According to r2SCAN meta-GGA, BaLi2SiS4 in I-42m, #121 has a compression modulus of 44 GPa.

At the scattering in proportion to the density of states in r2SCAN with spin-orbit coupling level, RhAs2 in P21/c (temperature: 300, doping: 20) shows a Seebeck coefficient at 300 K and an electron concentration of 10²⁰ cm⁻³ with a scattering rate proportional to the density of states of -28 μV/K and a Seebeck coefficient α at 300 K for 10²⁰ cm⁻³ hole doping with relaxation time τ ∝ 1/DOS of 70 μV/K.

At the r2SCAN+rVV10 level, BeRh2Ge in Fm-3m, #225 shows a volume of 12.1 Å^3/atom.

According to r2SCAN meta-GGA, a (1 1 0)-oriented surface of NiLaGe3 in I4mm, #107 (NM calculation) has an E_vac − E_F of 3.94 eV.

Measurements on V2FeO6 (phase not stated) find a formation enthalpy of -1899 kJ/mol (298 K). At the r2SCAN+U level, V2FeO6 in C2/c, #15 shows an E_f of -2.19 eV per atom.

At the AFQMC on cohesion (with the RPA's size correction) level, zirconium nitride fluoride in P2_1/c, #14 shows an AFQMC cohesive energy of 6.775 eV per atom and a relative correlation contribution to the cohesive energy of 34 %.

Measurements on PbTe (Fm-3m) find a volume of 33.36 Å³/atom (120 K, diffraction). According to r2SCAN, at 300 K with vibrations, rock-salt lead telluride in Fm-3m, #225 has an equilibrium volume at 300 K (r2SCAN + phonons) of 35.71 Å^3/atom.

According to r2SCAN meta-GGA, a (10-14)-oriented surface of Fe3VSi2 in P-3m1, #164 has an E_vac − E_F of 4.67 eV.

According to the RPA on the spins' coupling (on r2SCAN+U's orbitals), low-temperature trivanadium pentoxide (remark: too small to rank the orders) has a RPA energy gain of ferromagnetic over antiparallel alignment of 1 meV per magnetic atom.

At the HSE06 hybrid DFT level, Ca3AsN in Pm-3m, #221 shows a calculated bandgap energy of 1.50 eV.

At the diffusion Monte Carlo on cohesion (with LDA's fixed nodes) level, SrSiO3 in Pm-3m shows a DMC cohesive energy of 5.97 eV per atom.

According to HSE06 hybrid DFT, PrNaTe2 in R-3m, #166 (remark: 4f levels left out) has a calculated bandgap energy of 1.72 eV.

According to r2SCAN meta-GGA, NaCl-type protactinium monocarbide has a volume of 16.4 Å^3/atom.

At the r2SCAN+rVV10 level, Sb8S3 in R-3m shows a ρ of 5.80 g/cm^3, a signed distance to the hull of all other phases (positive above) of 59 meV per atom, a cohesive energy of 2.96 eV per atom and an electronic density of states at the Fermi level N(E_F) of 0.05 per eV per atom.

According to HSE06 with spin-orbit coupling, pyrochlore Y2Hf2O7 in Fd-3m has a calculated bandgap energy of 4.74 eV.

At the HSE06 hybrid DFT level, Ba2Ca(PO4)2 in C2/m shows a calculated bandgap energy of 5.55 eV.